Calculated properties

Q: What does DFT-PBE give for In₃GaN₄ (Pm) (-1% (001) biaxial strain)?
A: The cell volume per atom is 14.8 Å^3/atom.

Q: What does DFT (r2SCAN) give for Ta₂Al₃C₄ (P6₃/mmc) (under uniaxial strain of +1% in the [11̄00] direction)?
A: The cell volume per atom is 11.2 Å^3/atom.

Q: What does PET-MAD-S 1.6 (machine-learned potential) give for AuInSSe (R3m) (at 6 GPa)?
A: The cell volume per atom is 19.7 Å^3/atom.

Q: What does EAM (force field) give for Co2Pt2PdNi (C2/m) (-1% biaxial strain in the (001) plane)?
A: The cell volume per atom is 12.7 Å^3/atom.

Task: estimate the MACE-MPA-0+D3(BJ) (machine-learned potential) result for ScGa₃O₆ (Cm).
Answer: cell volume per atom 10.7 Å^3/atom

Q: What does PET-MAD-S 1.6 (machine-learned potential) give for Ru₂CoIrSi₈ (R3m) (at 6 GPa)?
A: The cell volume per atom is 14.0 Å^3/atom.

Task: estimate the DFT-PBE result for MoGeSi (I4mm).
Answer: cell volume per atom 14.5 Å^3/atom

Task: estimate the EAM (force field) result for TaFe₂ (Fd3̄m).
Answer: cell volume per atom 13.0 Å^3/atom

Task: estimate the GFN1-xTB (tight binding) result for SnGe3 (P-6m2) (+1% biaxial strain in the (0001) plane).
Answer: cell volume per atom 26.7 Å^3/atom

Task: estimate the PBE+D3(BJ) result for Ga₂Al₂As₃Bi (Pm) (under uniaxial strain of +1% in the [100] direction).
Answer: cell volume per atom 25.1 Å^3/atom

Q: What does DFT-PBEsol give for Li2TaNbO6 (R-3) (-0.5% uniaxial strain along [11-20])?
A: The cell volume per atom is 10.5 Å^3/atom.

Task: estimate the DFT (LDA) result for TaHfC₂ (P4/mmm).
Answer: cell volume per atom 11.3 Å^3/atom

Q: What does DFT-PBE give for CuGaSe₂ (P4/mmm)?
A: The cell volume per atom is 19.0 Å^3/atom.
Experimentally, CuGaSe2 (I-42d) has a volume of 21.76 Å³/atom (293 K, diffraction).

Task: estimate the PBE+D3(BJ) result for Zn2SSe (R3m).
Answer: cell volume per atom 20.9 Å^3/atom

Q: What does PET-OMat-S (machine-learned potential) give for MnFeCo₃Ni₃ (P4̄m2) (+2.4% (001) biaxial strain)?
A: The cell volume per atom is 11.3 Å^3/atom.

Q: What does PET-OMat-S (machine-learned potential) give for Sn₃CGe₂ (P3m1)?
A: The cell volume per atom is 25.3 Å^3/atom.